Computed values

Crystal, Symmetry, System, experiment, Theory, Remark, Atomic volume [Å^3/atom]
Si₅GeSn₄, R3m, -, -, DFT (PBEsol), -, 25.7
Ag₅Sr, F4̄3m, -, Ag5Sr (P6/mmm): volume 21.47 Å³/atom (diffraction), DFT (PBEsol), -, 20.1
Au₄Ni₃, I4/mmm, under uniaxial strain of +2.4% in the [100] direction, -, EAM (force field), -, 14.5
NiAs-type VS, -, -, volume 14.21 Å³/atom (diffraction), SevenNet-0 (machine-learned potential), -, 13.3
AlAgPtSc, F4̄3m, -, -, r2SCAN meta-GGA, -, 16.7
Al₃Co₄Si, R3, -, -, HSE06 hybrid DFT, -, 11.3
In₄BP₂As₃, R3m, -, -, PET-OMAD-S (machine-learned potential), -, 24.2
VZrN₂, P3m1, (0001) in-plane biaxial strain of -1%, -, DFT (PBEsol), -, 10.0
Rh2Pd3, R-3m, +0.8% uniaxial strain along [1-100], -, PET-OMat-S (machine-learned potential), -, 14.8
GaIn₃As₂Sb₂, Amm2, (010) in-plane biaxial strain of -1%, -, DFT (PBEsol), -, 29.5
NiYSb, F4̄3m, -, volume 20.96 Å³/atom (diffraction), SevenNet-0 (machine-learned potential), -, 21.5
WMn₃O₆, R3̄, under uniaxial strain of -1% in the [112̄0] direction, unstrained WMn3O6 (R-3): volume 11.96 Å³/atom (diffraction), PET-OMat-S (machine-learned potential), not the ground state, 12.5
NiPd₅Ge₄, Pm, under uniaxial strain of +0.75% in the [100] direction, -, MACE-MPA-0 (machine-learned potential), -, 15.9
TiO₂, Fd3̄m, -, TiO2 (P42/mnm): volume 10.39 Å³/atom (diffraction), r2SCAN meta-GGA, -, 24.2
Zn₁₂Mn, Im3̄, -, -, PET-OMat-S (machine-learned potential), -, 15.3
Fe₄BaO₇, P6₃/m, under uniaxial strain of +1.5% in the [11̄00] direction, unstrained Fe4BaO7 (P63/m): volume 13.27 Å³/atom (diffraction), rigid-ion Morse (force field), not the ground state, 13.0
Zn₄Cd₃SSe₆, Cm, -, -, r2SCAN meta-GGA, -, 24.7
rock-salt ScN, Fm-3m, -, volume 11.46 Å³/atom (diffraction), DFT-LDA, -, 10.9
C₄H₄N₈, P2₁/c, at 1 GPa, "C4H4N8 (P21/c) at ambient pressure: volume 10.52 Å³/atom (293 K, diffraction)", r2SCAN+D3(BJ), -, 9.6
GaAl₃Hg₄Co₄Rh₄, P4̄3m, at 6 GPa, -, PET-OMat-S (machine-learned potential), -, 14.3
MoVTiN₃, P3m1, -, -, SCAN, -, 9.3
ThCr2Si2-type Rh₂BaAs₂, -, -, -, WC, -, 21.0
AlCo₄Nb, F4̄3m, -, -, DFT-LDA, -, 11.5
YAlO3, Pnma, +1% biaxial strain in the (100) plane, unstrained YAlO3 (P63/mmc): volume 12.34 Å³/atom (diffraction), PET-OMat-S (machine-learned potential), -, 10.6
MoTiY₂CSi₂, P1, -, -, MACE-MPA-0 (machine-learned potential), -, 17.6
LiNbIrAl, P4222, -, -, optPBE-vdW, -, 15.2
Zn₂GdSiGe, P4/mmm, -, -, DFT (PBEsol), -, 17.7
BiCu₂BSe₄, Ama2, -, -, r2SCAN meta-GGA, -, 22.1
BaSiTe₃, C2/m, -, -, PET-OMat-S (machine-learned potential), -, 37.7
Ga₂Co₄FeMn, R3m, (112̄0) in-plane biaxial strain of +1.2%, -, DFT (PBEsol), -, 11.4
Ga₃AlPt₄Mg₂, C2/c, -, -, r2SCAN meta-GGA, -, 16.7
In₂Au₅Pd, Pmm2, -, -, r2SCAN meta-GGA, -, 18.0